Computed values

Measurements on CsSCN (Pnma) find a volume of 26.31 Å³/atom (diffraction). Within r²SCANh, orthorhombic CsSCN in Pnma, no. 62 is found to have an average volume per atom of 26.7 Å³ per atom.
In experiments on AgMg (Pm-3m), the C11 is 83.8 GPa (beta', single crystal, 300 K) and the C12 is 56.35 GPa (single crystal, 300 K, ultrasonic pulse-echo). beta′-AgMg was studied in optB88-vdW, where its G (polycrystalline average) equals 28.2 GPa, its isotropic Young's modulus equals 74.2 GPa, its isotropic Poisson ratio ν equals 0.317, its elastic stiffness c11 equals 85.0 GPa, its elastic stiffness c12 equals 58.8 GPa and its elastic stiffness c13 equals 58.8 GPa.